Within GGA-PBE, Al5As6Ga [C2/m] is found to have a cell volume per atom of 19 Å3/atom. A neutral vacancy on the O sublattice (V_{O}) (next to 6 Mg) in CdMgO3Zn [P-3m1] (48-atom cell, from the pure elements) was studied in GGA-PBE, where its defect formation energy equals 5.6 eV. the orthorhombic PtSi (0 0 1) surface [Pnma] (8.9 Å film) was studied in LDA, where its calculated energy gap equals 0.0 eV. In the lab, bulk PtSi (B31, Pnma) shows a band gap of 0 eV (a metal, no gap). the Au2CuPt3 (1 0 0) surface [C2/m] (12.9 Å film) was studied in BLYP (remark: doubtful: it includes the strain energy of another functional's geometry), where its surface energy equals 1.0 J m⁻². Sb substituting for Sn in SnGe4C [P3m1] (1 in 4) was studied in MS2, where its electronic DOS in a window of about ±0.4 eV centered on the Fermi energy equals 0.186 states/eV per atom. Within vdW-DF-cx, a Ta dopant on a Hf site (Ta_{Hf}) (8-fold site) in ordered Hf0.75Ti0.25O2 [Fmm2] (1 in 6) (remark: doubtful) is found to have a total magnetic moment per cell of 1 μ_B. Within GGA-PBE, the Al3As2Ga2P3 (11-20) surface [R3m] (5.9 Å film) is found to have a surface energy of 0.8 J m⁻². the B20 CoSi (0 0 1) surface (11.1 Å film) was studied in GGA-PBEsol, where its work function φ equals 4.5 eV. As measured, CoSi (P213) has a work function of 4.87 eV (polycrystal). the CGe2Si3 (1 0 0) surface [I-4m2] (5.5 Å film, hydrogen-capped) was studied in GGA-PBEsol, where its γ (relative to bulk and molecular H2) equals -0.147 J m⁻². Hf3N2O3 [Cmcm] was studied in GGA-PBEsol, where its unit cell dimension a equals 4.022 angstrom, its lattice constant b equals 10.48 angstrom, its lattice constant c equals 10.49 angstrom, its calculated density equals 9.186 g/cm3, its average distance from each atom to its closest neighbor equals 2.083 angstrom and its average distance from Hf to its 6 nearest neighbors equals 2.131 angstrom. ordered Ti0.5Zr0.5N [P4/mmm] was studied in GGA-PBEsol, where its cell volume per atom equals 11 Å3/atom. Within MS2, KLi4NbO5 [P-1] is found to have a calculated energy gap of 4.3 eV. Ru3RhCo2Al6 [Cmmm] was studied in PET-OMat-S (machine-learned potential), where its cell volume per atom equals 13 Å3/atom. Within LDA, a neutral interstitial Cu atom (Cu_{i}) in antifluorite K2Se [Fm-3m] (24-atom cell) is found to have a maximum host-atom displacement of 1.465 angstrom. Within GGA-PBE, CSnZr2 MAX phase [P63/mmc] is found to have an electronic DOS in a window of about ±0.4 eV centered on the Fermi energy of 0.390 states/eV per atom. Within GGA-PBEsol, Na2NbS6Ta [R3] is found to have a conduction-band effective mass of 0.76 m_0. eta-AuSn4 [Ccce] was studied in MACE-MPA-0 (machine-learned potential), where its cell volume per atom equals 26 Å3/atom. As measured, AuSn4 (Aea2) has a volume of 24.84 Å³/atom (diffraction). A neutral H interstitial in Ti3Sb [Pm-3n] (32-atom cell) was studied in r²SCAN, where its electronic DOS in a window of about ±0.4 eV centered on the Fermi energy equals 1.353 states/eV per atom. A neutral vacancy on the Sn sublattice (V_{Sn}) in half-Heusler CuMgSn (24-atom cell, from the pure elements) was studied in PET-OMat-S (machine-learned potential), where its defect formation energy equals 2.1 eV. TaNb4N5 [I4/m] was studied in GGA-PBEsol, where its electronic DOS in a window of about ±0.2 eV centered on the Fermi energy equals 0.381 states/eV per atom. the wurtzite SZn (10-10) surface [P63mc] (6.6 Å film) was studied in GGA-PBEsol, where its CBM depth below vacuum equals 3.6 eV. Experimentally, SZn (zincblende, F-43m) has an electron affinity of 3.9 eV. the AlAu4 (10-11) surface [R-3m] (7.7 Å film) was studied in GGA-PBEsol, where its average distance from each atom to its closest neighbor equals 2.637 angstrom, its height difference between the highest and lowest nuclei in the film equals 7.063 angstrom and its shortest nearest-neighbor distance equals 2.530 angstrom. Within PBEsol+D3(BJ), Cd2Cl6Hg [C2/m] is found to have a conduction-band effective mass of 0.42 m_0. Within GGA-PBE, Cu2Ge2La [I4/mmm] is found to have a heat of formation of -0.6 eV atom⁻¹.